{"compound": "copper(I) dicyanamide", "space_group": "#63", "system": "Fe_{Cu}, 1 in every 6 substituted", "method": "GW (G0W0 from r2SCAN)", "calculated largest eigenvalue gap in the neighborhood of the Fermi level [eV]": 1.148, "calculated E_gap (HOMO-LUMO) [eV]": 0.837}
{"compound": "ordered In0.2Al0.8P0.2As0.8", "space_group": "#44", "system": "Ga_{Al} (site 2 of 4), 1 in every 20 substituted", "method": "r²SCAN", "calculated largest eigenvalue gap in the neighborhood of the Fermi level [eV]": 1.667, "calculated E_gap (HOMO-LUMO) [eV]": 1.667}
{"compound": "Sc2PbZrO6", "space_group": "#31", "system": "S_{O} (site 1 of 4), 1 in every 24 substituted", "method": "GGA-PBEsol", "calculated largest eigenvalue gap in the neighborhood of the Fermi level [eV]": 2.576, "calculated E_gap (HOMO-LUMO) [eV]": 2.576}
{"compound": "wurtzite-derived zinc silicon nitride", "system": "Mo_{Si}, 1 in every 8 substituted", "method": "HSE", "calculated largest eigenvalue gap in the neighborhood of the Fermi level [eV]": 2.217, "calculated E_gap (HOMO-LUMO) [eV]": 2.217, "total spin magnetic moment of the cell [μB]": 2, "largest on-site spin moment [μB]": 1.135}
{"compound": "stannite copper cadmium germanium selenide", "system": "Cl_{Se}, 1 in every 16 substituted", "method": "HSE", "remark": "doubtful", "calculated largest eigenvalue gap in the neighborhood of the Fermi level [eV]": 0.503, "measured": "undoped Cu2CdGeSe4 (tetragonal stannite, I-42m): band gap 1.2 eV (single crystal, 300 K, optical absorption)"}
{"compound": "NiCdF6", "space_group": "#148", "method": "HSE", "calculated largest eigenvalue gap in the neighborhood of the Fermi level [eV]": 3.785, "calculated E_gap (HOMO-LUMO) [eV]": 3.785}
{"compound": "Co4B6O13", "space_group": "#217", "system": "neutral Cu_{i}, cell size N_atoms = 46", "method": "HSE12", "remark": "not the ground state", "calculated largest eigenvalue gap in the neighborhood of the Fermi level [eV]": 2.903, "calculated E_gap (HOMO-LUMO) [eV]": 2.903, "total spin magnetic moment of the cell [μB]": 23, "largest on-site spin moment [μB]": 2.645}
{"compound": "AcIrH6", "space_group": "#166", "system": "Ce_{Ac}, 1 in every 4 substituted", "method": "PBEsol+SOC", "calculated largest eigenvalue gap in the neighborhood of the Fermi level [eV]": 1.758, "calculated E_gap (HOMO-LUMO) [eV]": 0.121}
{"compound": "weberite-type calcium pyroantimonate", "system": "P_{O} (2-fold site), 1 in every 28 substituted", "method": "HISS", "calculated largest eigenvalue gap in the neighborhood of the Fermi level [eV]": 2.274, "calculated E_gap (HOMO-LUMO) [eV]": 2.274, "total spin magnetic moment of the cell [μB]": 1, "largest on-site spin moment [μB]": 0.515, "measured": "undoped Ca2Sb2O7 (weberite, Imma): band gap 3.9 eV"}
{"compound": "Fr4AuBr3", "space_group": "Cmmm", "system": "neutral Au vacancy, 32-atom cell", "method": "HSE", "calculated largest eigenvalue gap in the neighborhood of the Fermi level [eV]": 2.919, "calculated E_gap (HOMO-LUMO) [eV]": 0.416, "total spin magnetic moment of the cell [μB]": 1, "largest on-site spin moment [μB]": 0.022}
{"compound": "Pd3ZnO6", "space_group": "#65", "system": "Cu_{Zn}, 1 in every 4 substituted", "method": "r2SCANh", "calculated largest eigenvalue gap in the neighborhood of the Fermi level [eV]": 0.774, "calculated E_gap (HOMO-LUMO) [eV]": 0.774, "total spin magnetic moment of the cell [μB]": 1, "largest on-site spin moment [μB]": 0.723}
{"compound": "Zn2SnSe4", "space_group": "#111", "method": "DSH", "calculated largest eigenvalue gap in the neighborhood of the Fermi level [eV]": 1.634, "calculated E_gap (HOMO-LUMO) [eV]": 1.634}
{"compound": "Bi4Ge3O12", "space_group": "I-43d", "method": "HSE", "calculated largest eigenvalue gap in the neighborhood of the Fermi level [eV]": 4.987, "calculated E_gap (HOMO-LUMO) [eV]": 4.987, "measured": "band gap 4.1 eV (eulytite, 298 K, approximate)"}
{"compound": "InAl2BP4", "space_group": "R3m", "system": "neutral O interstitial, 32-atom cell", "method": "GW (G0W0 from r2SCAN)", "calculated largest eigenvalue gap in the neighborhood of the Fermi level [eV]": 0.750, "calculated E_gap (HOMO-LUMO) [eV]": 0.750}
{"compound": "MgIn2SnO6", "space_group": "#146", "system": "neutral Mg_{Sn}, cell size N_atoms = 40", "method": "N12-SX", "calculated largest eigenvalue gap in the neighborhood of the Fermi level [eV]": 2.905, "calculated E_gap (HOMO-LUMO) [eV]": 0.571, "total spin magnetic moment of the cell [μB]": 2, "largest on-site spin moment [μB]": 0.419}
{"compound": "InAl5P6", "space_group": "#21", "system": "neutral In_{i}, cell size N_atoms = 24", "method": "HSE", "calculated largest eigenvalue gap in the neighborhood of the Fermi level [eV]": 0.737, "calculated E_gap (HOMO-LUMO) [eV]": 0.000}